DFT results

ScPS2Se2 (C2) was studied in DFT (PBEsol), where its V/N equals 24 Å3/atom. Within HSE06 hybrid DFT, V6TaMo (P4/mmm) (remark: doubtful: it includes the strain energy of another functional's geometry) is found to have a formation enthalpy of 0.0 eV/atom. Within HSE06 hybrid DFT, Al3Si (Pm-3m) (on the lattice of Al3Ge) (remark: doubtful) is found to have a DOS within ~0.2 eV of EF of 0.341 states/eV per atom and a mean carrier speed at the Fermi energy of 12.56 10⁵ m/s. Within optB88-vdW, In2GaAlP4 (P3m1) (at 2 gigapascals) is found to have a V/N of 23 Å3/atom. Within r2SCAN meta-GGA, TlCu3SeS (C2/m) is found to have an average distance from Se to its 4 nearest neighbors of 2.453 angstrom and an average distance from S to its 4 nearest neighbors of 2.299 angstrom. Within DFT (PBEsol), Fe2Pd (Cmmm) is found to have a ρ of 9.551 g/cc, a mean distance to the closest neighbouring atom of 2.597 angstrom, a lattice parameter a of 3.658 angstrom, a lattice constant b of 11.24 angstrom, a cell length c of 3.687 angstrom and a ⟨d⟩ from the Pd site to its 8 NNs of 2.600 angstrom. Within r2SCAN meta-GGA, ScInN2 (R3m) is found to have an average electron effective mass of 0.22 m0. TaNi2 (Immm) was studied in r2SCAN meta-GGA, where its V/N equals 13 Å3/atom. When TaNi2 (I4/mmm) is measured, the volume is 13.23 Å³/atom (diffraction). MgGa2Ge (P4/mmm) was studied in PET-OMAD-S (machine-learned potential), where its formation enthalpy equals -0.1 eV/atom. Within HSE06 hybrid DFT, Mg2Zn3S3Te2 (R3m) is found to have a calculated VBM–CBM gap of 1.6 eV. Mg4NiGa (I422) was studied in HSE06 hybrid DFT, where its V/N equals 18 Å3/atom. Zn4SeTe3 (I-42m) was studied in HISS+SOC, where its calculated VBM–CBM gap equals 2.2 eV. Cd3Be2Se2Te3 (R3m) was studied in DFT (PBEsol) (remark: without LO-TO splitting), where its highest-frequency Γ mode without LO–TO splitting equals 489 cm^-1. In2Al2AsP3 (P-4m2) was studied in TM, where its V/N equals 23 Å3/atom. Cd2Zn2S3Te (P3m1) was studied in HSE06 hybrid DFT, where its calculated Eg (direct) equals 0.441 eV and its directionally averaged hole effective mass (harmonic mean) equals 0.312 m0. Ta2MoB4 (Immm) was studied in SevenNet-l3i5 (machine-learned potential), where its minimum optical phonon frequency ω_min at the Γ point (imaginary modes negative) equals 78.50 cm^-1.